DFT results

Within DFT (r2SCAN), Zn11Pd6Ba2 (space group R-3m) is found to have a formation energy of -0.44 eV/atom. Within r2SCAN+rVV10, RbBiCo2O6 (space group C2/m) is found to have a formation energy of -1.34 eV/atom. AlPt4 (space group I4/m) was studied in DFT-PBE, where its formation energy equals -0.45 eV/atom. Within r2SCAN+rVV10, GeSi2H (space group P-3m1) is found to have a formation energy of 0.04 eV/atom. Within DFT (r2SCAN), Li2PdC2 (space group P-3m1) is found to have a calculated band gap of 0.13 eV. HfMgF6 (space group R-3) was studied in DFT (r2SCAN), where its formation energy equals -4.00 eV/atom. Within DFT (r2SCAN), ThO2 (space group P42/mnm) is found to have a volume of 17.3 Å³/atom. Experimentally, ThO2 (Fm-3m) has a volume of 14.63 Å³/atom (diffraction). Within hybrid DFT (HSE06), double perovskite SnMgLa2O6 is found to have a calculated least direct gap of 6.02 eV. Within DFT (r2SCAN), wurtzite MnTe is found to have a density of 4.81 g/cm³, an energy above competing phases of 25 meV/atom and a cohesive energy of 3.33 eV/atom. In the lab, MnTe (P63/mmc) shows a cohesive energy of 585 kJ/mol, or 3.03 eV per atom (heats of formation). In the lab, MnTe (α, NiAs type, P63/mmc) shows a density of 6.08 g/cm³ (293 K, X-ray unit cell volume). Within DFT (r2SCAN), AlAuZr (space group P63/mmc) is found to have a volume of 18.4 Å³/atom. Gd6Te2S7 (space group P-31m) was studied in r2SCAN+D3, where its magnetic moment equals 0.00 μB/atom. Within DFT (r2SCAN), Ta3Ni2AlC (space group Fd-3m) (remark: the magnetic order is undecided) is found to have a magnetic moment of 0.16 μB/atom. MnCuF4 (space group P21/c) was studied in DFT (r2SCAN), where its density equals 4.42 g/cm³, its energy above competing phases equals -16 meV/atom and its cohesive energy equals 4.15 eV/atom. VMnO3 (space group Cc) was studied in DFT (r2SCAN), where its formation energy equals -2.36 eV/atom. NiTcTi2 (space group Fm-3m) was studied in DFT (r2SCAN), where its largest atomic moment equals 0.41 μB, its magnetisation equals 0.00 T, its size of the spin polarisation at Fermi level equals 0.0 % and its lead of parallel spins over the best other order equals -5 meV per magnetic atom. ordered W0.75Mo0.25O2 (space group P2) was studied in DFT (r2SCAN), where its magnetic moment equals 0.00 μB/atom. Within hybrid DFT (HSE06), B2CN2 (space group P3m1) is found to have a calculated band gap of 0.12 eV. Within DFT-PBE, SnIr2La4Ba (space group I4/mcm) is found to have a calculated band gap of 0.00 eV. AcNbO4 (space group Cmc21) was studied in hybrid DFT (HSE06), where its magnetic moment equals 0.00 μB/atom. MgTi2Cu2P4 (space group P-3m1) was studied in DFT (r2SCAN), where its formation energy equals -0.76 eV/atom. Within hybrid DFT (HSE06), Lu2Sr3O5Br2 (space group I4/mmm) is found to have a volume of 19.4 Å³/atom. Within r2SCAN+D4, (As4S4)(NH3)2 (space group C2) is found to have a volume of 18.6 Å³/atom. Within DFT (r2SCAN), Na2KSb (space group Fm-3m) is found to have an electronic permittivity by r2SCAN of 6.75. Within DFT (r2SCAN), Ca2GeO4 (space group Cmce) is found to have a magnetic moment of 0.00 μB/atom. cubic double perovskite UZnBa2O6 was studied in DFT (r2SCAN), where its calculated least direct gap equals 1.95 eV. Within DFT (r2SCAN), CsLa2Br4Cl (space group I4/mcm) is found to have a magnetic moment of 0.00 μB/atom. Within DFT (r2SCAN), a (101) slab of D022 Al3Ti is found to have a work function of 4.38 eV. Within DFT (r2SCAN), Cu3CsSe3 (space group Pm-3n) is found to have a magnetic moment of 0.00 μB/atom. Within r2SCAN+rVV10, PdK2Se2 (space group Immm) is found to have a formation energy of -1.05 eV/atom. Cs3Ag3BiAs (space group R3m) was studied in r2SCAN+rVV10, where its bulk modulus equals 20 GPa. TcIrCl6 (space group P-31m) was studied in r2SCAN+rVV10, where its density equals 4.43 g/cm³, its energy above competing phases equals 101 meV/atom and its cohesive energy equals 3.57 eV/atom. RuNiAgO4 (space group P2/m) was studied in r2SCAN+U, where its largest atomic moment equals 1.58 μB, its magnetisation equals 0.12 T, its size of the spin polarisation at Fermi level equals 95 % and its lead of parallel spins over the best other order equals -108 meV per magnetic atom.